DFT results

Within HSE, Ba3(BO3)As (P63/mmc) is found to have a calculated least direct gap of 2.47 eV.

BaAg3F6 (#65) was studied in HSE, where its calculated least direct gap equals 1.25 eV.

Within HSE, CuGa3P2Se2 (#115) is found to have a calculated least direct gap of 1.63 eV.

Within HSE, PbVO3 (#99) is found to have a calculated least direct gap of 3.32 eV.

Ba2MnO3 (#15) was studied in HSE, where its calculated least direct gap equals 3.28 eV.

Within HSE, chalcopyrite magnesium silicon arsenide is found to have a calculated least direct gap of 1.81 eV and a calculated band gap with spin-orbit coupling of 1.76 eV. As measured, it has a band gap of 1.83 eV.

Within HSE, alpha-NbO2 (I41/a) is found to have a calculated least direct gap of 1.64 eV and a calculated band gap with spin-orbit coupling of 1.49 eV. Experimentally, it has a band gap of 0.88 eV.

Ga2Si2O7 (C2/m) was studied in HSE, where its calculated least direct gap equals 5.74 eV.

Al2VO5 (#15) was studied in r2SCAN+U, where its calculated least direct gap equals 1.69 eV.

MgInCl3 (#194) was studied in HSE, where its calculated least direct gap equals 4.64 eV.

Within HSE, Bi6NpO12 (R-3) is found to have a calculated least direct gap of 3.41 eV, a density of 8.90 g/cm³ and an energy above competing phases of -9 meV/atom.

Within r2SCANh, α-ditin pyrophosphate is found to have a calculated least direct gap of 4.56 eV, a density of 4.02 g/cm³ and an energy above competing phases of 16 meV/atom. Experimentally, Sn2P2O7 (amorphous) has a density of 4.009 g/cm³ (289.6 K, amorphous powder).

Within HSE, SrV4O9 (#85) is found to have a calculated least direct gap of 4.02 eV, a density of 3.80 g/cm³ and an energy above competing phases of 0 meV/atom.

Ba3AsP2 (#189) was studied in HSE, where its calculated least direct gap equals 1.29 eV.

Within HSE, Cu2BeGeS4 (#121) is found to have a calculated least direct gap of 1.62 eV and a calculated band gap with spin-orbit coupling of 1.53 eV.

Within r²SCAN, Hg2SnSe4 (#82) is found to have a calculated least direct gap of 0.62 eV.

Zn2(BO3)(OH) (#4) was studied in HSE, where its calculated least direct gap equals 5.27 eV. Experiment gives it a band gap of 5.33 eV (powder, 295 K, diffuse reflectance).

Within HSE, CaIF (#129) is found to have a calculated least direct gap of 5.50 eV.

KTe3O6F (#148) was studied in r²SCAN, where its calculated least direct gap equals 3.70 eV.

Within HSE, LuBi3O6 (#148) is found to have a calculated least direct gap of 3.58 eV.

Within HSE, RbIrS2 (#166) is found to have a calculated least direct gap of 2.48 eV.

VO(SeO3) (vanadyl selenite) (#14) was studied in HSE, where its calculated least direct gap equals 3.50 eV.

Within r2SCANh, MgZrN2 (I41/amd) is found to have a calculated least direct gap of 1.62 eV, a density of 5.24 g/cm³ and an energy above competing phases of -123 meV/atom.

Within HSE, NaPO3 (P-1) is found to have a calculated least direct gap of 7.33 eV.